DFT results

C40 NbSi2 (space group P6222); r2SCAN; α_V/3 at 100 K: 2.9 ppm/°C; α_V/3 at 200 K: 6.2 ppm/°C; α_V/3 at room temperature: 7.4 ppm/°C; α_V/3 at 400 K: 7.9 ppm/°C; α_V/3 at 500 K: 8.1 ppm/°C; α_V/3 at 700 K: 8.3 ppm/°C; vs experiment: linear thermal expansion coefficient = 8.4 10⁻⁶/K (298 K)
cubic AlAs₈In₇ (space group F4̄3m); r2SCAN+rVV10; α_V/3 at 100 K: 2.0 ppm/°C; α_V/3 at 200 K: 4.3 ppm/°C; α_V/3 at room temperature: 5.0 ppm/°C; α_V/3 at 400 K: 5.3 ppm/°C; α_V/3 at 500 K: 5.4 ppm/°C; α_V/3 at 700 K: 5.5 ppm/°C
tetragonal MnPt (space group P4/mmm); r2SCAN; α_V/3 at 1000 K: 11.1 ppm/°C; α_V/3 at 1300 K: 11.2 ppm/°C
wurtzite TeZn (space group P6₃mc); r2SCAN+rVV10; α_V/3 at 100 K: 4.9 ppm/°C; α_V/3 at 200 K: 7.5 ppm/°C; α_V/3 at room temperature: 8.2 ppm/°C; α_V/3 at 400 K: 8.4 ppm/°C; α_V/3 at 500 K: 8.5 ppm/°C; α_V/3 at 700 K: 8.6 ppm/°C; vs experiment: TeZn (F-43m): linear thermal expansion coefficient = 8.2 10⁻⁶/K (300 K)
tetragonal BeHgSe₂ (space group I4̄2d); r2SCAN; α_V/3 at 100 K: 4.3 ppm/°C; α_V/3 at 200 K: 7.4 ppm/°C; α_V/3 at room temperature: 8.8 ppm/°C; α_V/3 at 400 K: 9.4 ppm/°C; α_V/3 at 500 K: 9.8 ppm/°C; α_V/3 at 700 K: 10.1 ppm/°C
MgGeAs2 (space group I-42d); r2SCAN; α_V/3 at 100 K: 1.5 ppm/°C; α_V/3 at 200 K: 4.6 ppm/°C; α_V/3 at room temperature: 5.6 ppm/°C; α_V/3 at 400 K: 5.9 ppm/°C; α_V/3 at 500 K: 6.1 ppm/°C; α_V/3 at 700 K: 6.3 ppm/°C
InVO4 (space group Cmcm); r2SCAN; α_V/3 at 1000 K: 6.5 ppm/°C; α_V/3 at 1300 K: 6.6 ppm/°C
cubic Mg₃Se₄Zn (space group P4̄3m); r2SCAN+rVV10; α_V/3 at 100 K: 1.5 ppm/°C; α_V/3 at 200 K: 4.9 ppm/°C; α_V/3 at room temperature: 6.0 ppm/°C; α_V/3 at 400 K: 6.4 ppm/°C; α_V/3 at 500 K: 6.6 ppm/°C; α_V/3 at 700 K: 6.8 ppm/°C
beta-SV₃; r2SCAN; α_V/3 at 100 K: 3.6 ppm/°C; α_V/3 at 200 K: 7.0 ppm/°C; α_V/3 at room temperature: 8.2 ppm/°C; α_V/3 at 400 K: 8.7 ppm/°C; α_V/3 at 500 K: 9.0 ppm/°C; α_V/3 at 700 K: 9.3 ppm/°C
hexagonal AsTi (space group P6₃/mmc); r2SCAN; α_V/3 at 1000 K: 10.9 ppm/°C; α_V/3 at 1300 K: 11.1 ppm/°C
hexagonal AsPtY (space group P6₃/mmc); r2SCAN; α_V/3 at 100 K: 8.2 ppm/°C; α_V/3 at 200 K: 10.2 ppm/°C; α_V/3 at room temperature: 10.8 ppm/°C; α_V/3 at 400 K: 11.0 ppm/°C; α_V/3 at 500 K: 11.1 ppm/°C; α_V/3 at 700 K: 11.3 ppm/°C
rhombohedral Ba₃O₉W₂ (space group R3̄c); r2SCAN; α_V/3 at 100 K: 14.3 ppm/°C; α_V/3 at 200 K: 17.5 ppm/°C; α_V/3 at room temperature: 18.7 ppm/°C; α_V/3 at 400 K: 19.2 ppm/°C; α_V/3 at 500 K: 19.5 ppm/°C
tetragonal TaW₇ (space group P4/mmm); r2SCAN; α_V/3 at 100 K: 2.8 ppm/°C; α_V/3 at 200 K: 4.0 ppm/°C; α_V/3 at room temperature: 4.2 ppm/°C; α_V/3 at 400 K: 4.4 ppm/°C; α_V/3 at 500 K: 4.4 ppm/°C; α_V/3 at 700 K: 4.4 ppm/°C
Sr2NbN3 (space group C2/c); r2SCAN; α_V/3 at 100 K: 6.4 ppm/°C; α_V/3 at 200 K: 8.8 ppm/°C; α_V/3 at room temperature: 9.7 ppm/°C; α_V/3 at 400 K: 10.1 ppm/°C; α_V/3 at 500 K: 10.4 ppm/°C; α_V/3 at 700 K: 10.7 ppm/°C
cubic NZn₃Zr₃ (space group Fd3̄m); r2SCAN; α_V/3 at 1000 K: 11.9 ppm/°C; α_V/3 at 1300 K: 12.2 ppm/°C
orthorhombic AlB₂Fe₂ (space group Cmmm); r2SCAN; α_V/3 at 100 K: 2.3 ppm/°C; α_V/3 at 200 K: 5.5 ppm/°C; α_V/3 at room temperature: 7.2 ppm/°C; α_V/3 at 400 K: 8.1 ppm/°C; α_V/3 at 500 K: 8.6 ppm/°C; α_V/3 at 700 K: 9.0 ppm/°C; vs experiment: linear thermal expansion coefficient = 13.5 10⁻⁶/K (polycrystal, 295 to 1348 K, dilatometry)